Simulation summary

With GGA-PBEsol, we obtain for ZnAg (space group P-6m2) a formation energy of -0.05 eV atom⁻¹. Measurements on ZnAg (Pm-3m) find a formation enthalpy of -13 kJ/mol.
Calculations on beta-diplatinum silicide ((0001)-plane biaxial strain: -1.5%) with GGA-PBEsol yield an ε⊥ (normal to the (0001) plane) of 2.444 %.
With MACE-MPA-0 (machine-learned potential), we obtain for TlTe (space group I4/mcm) (+1% biaxial strain in the (100) plane) a mean atomic volume of 35.1 Å³ per atom. Experiment gives unstrained TlTe (I4/mcm) a volume of 32.37 Å³/atom (diffraction).
Calculations on SnHfS4 (space group P2/m) with r2SCAN+rVV10 yield a mean atomic volume of 22.8 Å³ per atom.
With GGA-PBEsol, we obtain for CsCl-type RhZr a ρ of 9.344 g/cm^3, an average nearest-neighbor distance of 2.819 angstrom, an a of 3.255 angstrom and an average distance from the Zr site to its 8 nearest neighbors of 2.819 angstrom. Experimentally, it has a = 3.255 Å (CsCl-type, high-temperature form).
Calculations on Zr2CaSrO6 (space group I-42m) with GGA-PBEsol yield a mean atomic volume of 13.4 Å³ per atom.
With GGA-PBE, we obtain for WHfO5 (space group Pm) ([100] axis strained uniaxially by +2.25%) an a of 4.002 angstrom, a b-axis length of 3.819 angstrom, a c of 6.595 angstrom, a ρ of 7.398 g/cm^3, an average nearest-neighbor distance of 1.902 angstrom and a smallest first-neighbour distance of hafnium of 1.970 angstrom.
With GGA-PBE, we obtain for Ti2PbSrO6 (space group P4mm) a wavenumber of the lowest-lying optical phonon at the Brillouin zone centre (negative if imaginary) of 68.68 cm^-1, a mean clamped-ion dielectric constant of 6.221, a mean long-wavelength refractive index of 2.494 and a linear birefringence (e-ray index minus o-ray index) of -0.164. Experiment gives Pb0.5Sr0.5TiO3 (alloy) a refractive index of 2.27 (film, at 532 nm).
Calculations on In6GaP7 (space group R3m) ((0001)-plane biaxial strain: -2.4%) with PET-OMat-S (machine-learned potential) yield a mean atomic volume of 24.8 Å³ per atom.
With GGA-PBEsol, we obtain for AlGa2InAs4 (space group Pm) ([010] axis strained uniaxially by +2.4%) an a of 5.690 angstrom, a b-axis length of 4.177 angstrom, a c of 8.175 angstrom, a ρ of 4.965 g/cm^3, an average nearest-neighbor distance of 2.476 angstrom and a smallest first-neighbour distance of arsenic of 2.444 angstrom.
Calculations on Zn3BeTe4 (space group Cm) ([001] axis strained uniaxially by +2%) with MACE-MPA-0 (machine-learned potential) yield a strain energy of 2.174 meV atom⁻¹ and a stress along the uniaxial loading direction (positive for tension) of 1.251 GPa.
Calculations on BaCaTi2O6 (space group Fm-3m) with GGA-PBEsol yield a ρ of 5.087 g/cm^3, an average nearest-neighbor distance of 2.123 angstrom, an a of 7.841 angstrom and an average distance from the Ca site to its 12 nearest neighbors of 2.772 angstrom.
Calculations on Mo3WS8 (space group Imm2) ((010)-plane biaxial strain: -1%) with PBE+D3(BJ) yield an a of 3.118 angstrom, a b-axis length of 24.25 angstrom, a c of 5.401 angstrom, a ρ of 5.921 g/cm^3, an average nearest-neighbor distance of 2.394 angstrom and a smallest first-neighbour distance of sulfur of 2.392 angstrom.
Calculations on AlSb (space group F-43m) (-2.4% biaxial strain in the (001) plane) with r2SCAN meta-GGA (remark: without LO-TO splitting) yield a highest Γ-point phonon frequency of 328 cm^-1. As measured, unstrained AlSb (F-43m) has a highest zone-centre phonon of 319 cm⁻¹ (infrared reststrahlen reflectivity).
With DFT-LDA, we obtain for Pt2GePb (space group Pmn21) a mean atomic volume of 18.4 Å³ per atom.
Calculations on Cd7SeSTe5 (space group Cm) (on the lattice of Hg7SeSTe5) with WC yield a hole effective mass (harmonic mean over directions) of 0.147 m0.
With HSE06 hybrid DFT, we obtain for zinc(II) chloride (ZnCl2) (space group R-3m) a calculated bandgap of 5.75 eV.
With PET-OMat-S (machine-learned potential), we obtain for greenockite (cadmium monosulfide) ((0001)-plane biaxial strain: -2.4%) a strain energy of 8.486 meV atom⁻¹ and a ⟨σ∥⟩ (tension positive) of -2.166 GPa.
With DFT-LDA, we obtain for a sheet of GeSb2Se4 (uniaxial ΔL/L0 = +1% along the in-plane direction orthogonal to a shortest lattice vector) (remark: doubtful) a VBM depth below vacuum of 4.90 eV.
Calculations on rutile GeO2 (space group P42/mnm) with MACE-MPA-0+D3(BJ) (machine-learned potential) yield a mean atomic volume of 9.6 Å³ per atom. In experiments on GeO2 (P42/mnm), the volume is 9.26 Å³/atom (diffraction).
Calculations on GeSi2O6 (space group C2) with GLLB-SC (remark: doubtful) yield a hole effective mass (harmonic mean over directions) of 4.076 m0.
Calculations on a sheet of MoW3S7Te with GFN1-xTB (tight binding) yield an electron band mass of 0.57 m0.
With TPSS, we obtain for molybdenum mononitride (MoN) (space group P63/mmc) ((0001)-plane biaxial strain: -1.6%) a density of states N(E) averaged over approximately EF ± 0.2 eV of 0.351 states/eV per atom.
With WC, we obtain for ScAlO3 (space group P3m1) an electron band mass of 0.44 m0.
Calculations on Nb3WS8 (space group P-6m2) ((0001)-plane biaxial strain: -1%) with GFN1-xTB (tight binding) yield a density of states N(E) averaged over approximately EF ± 0.4 eV of 0.723 states/eV per atom, a strain energy of 1.447 meV atom⁻¹ and a ⟨σ∥⟩ (tension positive) of -1.704 GPa.
Calculations on Sc4AlN5 (space group R-3m) with PET-OMAD-S (machine-learned potential) yield a mean atomic volume of 10.6 Å³ per atom.
With SevenNet-l3i5 (machine-learned potential), we obtain for SrAl2TiO6 (space group I-42m) (remark: without LO-TO splitting) a highest Γ-point phonon frequency of 802 cm^-1.
Calculations on In5YN6 (space group P-3m1) with GGA-PBEsol yield a C33 of 327.5 GPa, a C44 of 86.58 GPa, a Poisson's ratio from the Hill-averaged bulk and shear moduli of 0.263, an aggregate compressional wave velocity VP of 6.178 km/s, a vt (polycrystal) of 3.502 km/s and a Debye temperature ΘD from the average sound velocity of 495.0 K.
With bond-order (force field), we obtain for Cd6Se5Te (space group R3) ([0001] axis strained uniaxially by +2%) a mean atomic volume of 28.7 Å³ per atom.
Calculations on β-trisilicon tetranitride with GGA-PBE yield a formation energy of -1.10 eV atom⁻¹. When it is measured, the formation enthalpy is -828 kJ/mol (powder, 298.15 K, fluorine combustion calorimetry).
Calculations on GaInAsSb (space group Pmm2) with GGA-PBEsol (remark: doubtful: it includes the strain energy of another functional's geometry) yield a formation energy of -0.13 eV atom⁻¹.
Calculations on Lu2Co2Al (space group Fdd2) with GGA-PBE yield a magnetization M of 0.00 μB per atom.